C8H4N2 (Pmn21): calculated and measured properties

Volume
- calculated, r2SCAN+rVV10: 11.37 Å³/atom
- measured: 12.17 Å³/atom (295 K, diffraction)